DFT results

MnP (Pnma) by GGA-PBEsol => density of electronic states g(E) within roughly 0.2 eV on either side of the Fermi level 0.624 states/eV per atom, spin polarization near the Fermi level -23.00 %, maximum local spin moment 1.308 μ_B [measured: ordered moment = 1.3 μB (for Mn)]
Y2Sc4In2CN7 (I-42m), middle pair by GGA-PBE (remark: doubtful: the moment doesn't fit the electron count, so bands are partly filled on this k-mesh) => calculated max. energy gap near E<sub>F</sub> 0.283 eV, calculated HOMO-LUMO gap 0.000 eV